DFT-PBE predicts that Ga1 O6 Sc3 (space group R3) has a mass per unit volume of 4.372 g cm⁻³, an average nearest-neighbor distance ⟨dNN⟩ of 2.024 Å, a lattice parameter a of 5.285 Å, a unit cell dimension c of 14.16 Å and an average distance from the Sc site to its 6 nearest neighbors of 2.136 Å.

DFT-PBE predicts that Mg6SSe5 (space group P3m1) has a mass per unit volume of 3.024 g cm⁻³, an average nearest-neighbor distance ⟨dNN⟩ of 2.556 Å, a lattice parameter a of 4.219 Å, a unit cell dimension c of 20.40 Å and an average distance from the Mg site to its 4 nearest neighbors of 2.573 Å.

rev-vdW-DF2 predicts that C1 Ge2 Si1 (space group P-6m2) (pressure: 2 GPa) has a mass per unit volume of 4.861 g cm⁻³, an average nearest-neighbor distance ⟨dNN⟩ of 2.289 Å, a minimum first-shell distance around Si of 2.326 Å, a maximum distance from Si to its first-shell neighbors of 2.326 Å and a volume change of -28.38 %.

PBE+D3(BJ) gives AuAgO8Cl2 (space group R3m) a mass per unit volume of 3.268 g cm⁻³, an average nearest-neighbor distance ⟨dNN⟩ of 1.603 Å, a lattice parameter a of 6.093 Å, a unit cell dimension c of 23.88 Å and an average distance from the Cl site to its 4 nearest neighbors of 1.468 Å.

DFT-PBE gives pentlandite Co9S8 ((001) biaxial strain, ε = +1.5%) a mass per unit volume of 5.466 g cm⁻³, an average nearest-neighbor distance ⟨dNN⟩ of 2.153 Å, a minimum first-shell distance around S of 2.110 Å, a maximum distance from S to its first-shell neighbors of 2.396 Å and a strain perpendicular to the (001) plane of -1.073 %. When unstrained Co9S8 (pentlandite, Fm-3m) is measured, the density is 5.34 g/cm³ (X-ray cell).

DFT-PBEsol predicts that L12 TiAl3 (space group Pm-3m) has a mass per unit volume of 3.471 g cm⁻³, an average nearest-neighbor distance ⟨dNN⟩ of 2.793 Å, a lattice parameter a of 3.950 Å and an average distance from the Al site to its 12 nearest neighbors of 2.793 Å. In experiments on TiAl3 (Pm-3m), a = 4.001 Å (metastable L1_2, AuCu3 type, made by mechanical alloying). In experiments on TiAl3 (I4/mmm), the density is 3.4 g/cm³.

DFT-PBEsol predicts that FeB-type YPt has a mass per unit volume of 11.03 g cm⁻³, an average nearest-neighbor distance ⟨dNN⟩ of 2.851 Å, a lattice parameter a of 6.918 Å, a unit-cell edge length b of 4.490 Å, a unit cell dimension c of 5.503 Å and an average distance from the Pt site to its 2 nearest neighbors of 2.859 Å.

DFT (LDA) gives Ca1 Nb2 O6 Ta1 (space group Amm2) a mass per unit volume of 6.926 g cm⁻³, an average nearest-neighbor distance ⟨dNN⟩ of 2.006 Å, a lattice parameter a of 2.867 Å, a unit-cell edge length b of 11.56 Å, a unit cell dimension c of 7.274 Å and an average distance from the Ca site to its 10 nearest neighbors of 2.592 Å.

DFT-r2SCAN predicts that Lu1 O7 Si2 Y1 (space group C2) has a mass per unit volume of 5.089 g cm⁻³, an average nearest-neighbor distance ⟨dNN⟩ of 1.737 Å, a lattice parameter a of 6.829 Å, a unit-cell edge length b of 8.915 Å, a unit cell dimension c of 4.733 Å and a cell angle beta (conventional cell) of 101.9 °.

r2SCAN+rVV10 predicts that As1 B3 Ga3 N5 (space group P3m1) has a mass per unit volume of 5.307 g cm⁻³, an average nearest-neighbor distance ⟨dNN⟩ of 1.720 Å, a lattice parameter a of 2.805 Å, a unit cell dimension c of 17.75 Å and an average first-shell bond length around the As site of 2.444 Å.

DFT-PBE gives Mg5S3SeTe (space group Imm2) (at 8 GPa) a mass per unit volume of 3.355 g cm⁻³, an average nearest-neighbor distance ⟨dNN⟩ of 2.437 Å and an average distance from the Mg site to its 4 nearest neighbors of 2.480 Å.

DFT-PBEsol predicts that Co3 Ir1 (space group P4/mmm) has a mass per unit volume of 13.49 g cm⁻³, an average nearest-neighbor distance ⟨dNN⟩ of 2.467 Å, a lattice parameter a of 2.574 Å and an average distance from the Ir site to its 12 nearest neighbors of 2.571 Å.

DFT (LDA) predicts that K2TaNbSe6 (space group P4/mmm) has a mass per unit volume of 5.444 g cm⁻³, an average nearest-neighbor distance ⟨dNN⟩ of 2.712 Å, a lattice parameter a of 5.012 Å, a unit cell dimension c of 10.03 Å and an average distance from the Se site to its 2 nearest neighbors of 2.506 Å.

DFT-PBEsol predicts that Al3 Ga1 O6 (space group R3) has a mass per unit volume of 4.649 g cm⁻³, an average nearest-neighbor distance ⟨dNN⟩ of 1.872 Å, a lattice parameter a of 4.826 Å, a unit cell dimension c of 13.11 Å and an average distance from the Al site to its 6 nearest neighbors of 1.918 Å.

DFT-PBEsol gives C1 Si1 Sn1 Zr1 (space group Pmm2) a mass per unit volume of 5.740 g cm⁻³, an average nearest-neighbor distance ⟨dNN⟩ of 2.173 Å, a lattice parameter a of 3.036 Å, a unit-cell edge length b of 3.207 Å, a unit cell dimension c of 7.427 Å and an average distance from the Zr site to its 4 nearest neighbors of 2.905 Å.

DFT-PBEsol gives Hf1 O3 Pb1 (space group Amm2) a mass per unit volume of 10.24 g cm⁻³, an average nearest-neighbor distance ⟨dNN⟩ of 2.098 Å, a lattice parameter a of 4.097 Å, a unit-cell edge length b of 5.806 Å, a unit cell dimension c of 5.910 Å and a minimum nearest-neighbour distance for Pb of 2.395 Å.

DFT-PBE predicts that YbO (space group Fm-3m) (remark: doubtful) has a mass per unit volume of 11.84 g cm⁻³, an average nearest-neighbor distance ⟨dNN⟩ of 2.367 Å, a lattice parameter a of 4.734 Å and an average distance from the O site to its 6 nearest neighbors of 2.367 Å. Experiment gives YbO (Fm-3m) a = 4.87 Å (rock-salt, impure sample).

DFT-PBEsol predicts that Ba1 Bi1 O3 (space group Pm-3m) has a mass per unit volume of 7.918 g cm⁻³, an average nearest-neighbor distance ⟨dNN⟩ of 2.359 Å, a lattice parameter a of 4.357 Å and an average distance from the Bi site to its 6 nearest neighbors of 2.178 Å. In the lab, Ba1 Bi1 O3 (orthorhombic) shows a density of 7.88 g/cm³.

DFT-PBEsol predicts that LaSb2 (space group Cmce) has a mass per unit volume of 7.178 g cm⁻³, an average nearest-neighbor distance ⟨dNN⟩ of 3.045 Å, a lattice parameter a of 6.322 Å, a unit-cell edge length b of 6.205 Å, a unit cell dimension c of 18.04 Å and an average first-shell bond length around the Sb site of 3.405 Å. In experiments on it, a = 6.32, b = 6.17, c = 18.57 Å (powder, 300 K, X-ray diffraction, on the paper's own axes).

DFT-PBEsol gives Cr2 N8 Ta5 W1 (space group C2/m) a mass per unit volume of 13.66 g cm⁻³, an average nearest-neighbor distance ⟨dNN⟩ of 2.142 Å, a lattice parameter a of 9.802 Å, a unit-cell edge length b of 5.732 Å, a unit cell dimension c of 5.647 Å and a cell angle beta (conventional cell) of 90.06 °.

PBE+D3(BJ) predicts that Cl3 Ti1 (space group P-31m) has a mass per unit volume of 2.860 g cm⁻³, an average nearest-neighbor distance ⟨dNN⟩ of 2.410 Å, a lattice parameter a of 5.941 Å, a unit cell dimension c of 5.859 Å and an average distance from the Ti site to its 6 nearest neighbors of 2.410 Å. Experimentally, Cl3 Ti1 (hexagonal) has a density of 2.64 g/cm³ (298 K).

DFT-PBEsol predicts that Li8 O3 S1 (space group P-42m) has a mass per unit volume of 1.341 g cm⁻³, an average nearest-neighbor distance ⟨dNN⟩ of 1.826 Å, a lattice parameter a of 4.578 Å, a unit cell dimension c of 8.011 Å and an average first-shell bond length around the Li site of 1.789 Å.

DFT-PBEsol gives Al3 W1 (space group I4/mmm) a mass per unit volume of 7.389 g cm⁻³, an average nearest-neighbor distance ⟨dNN⟩ of 2.692 Å, a lattice parameter a of 3.807 Å, a unit cell dimension c of 8.210 Å and an average distance from the W site to its 12 nearest neighbors of 2.764 Å.

DFT-PBE gives Ba2 Nb1 O6 Ru1 (space group Fm-3m) a mass per unit volume of 6.943 g cm⁻³, an average nearest-neighbor distance ⟨dNN⟩ of 2.190 Å, a lattice parameter a of 8.144 Å and an average distance from the Nb site to its 6 nearest neighbors of 2.011 Å.